Calculated properties

## SrGeN (P4/nmm)
HSE06 results
atomic volume: 18.5 Å3/atom

## AlSb (aluminium antimonide) (P6_3/mmc)
PBEsol results
atomic volume: 23.1 Å3/atom
experimental value: AlSb (F-43m): volume 28.86 Å³/atom (diffraction)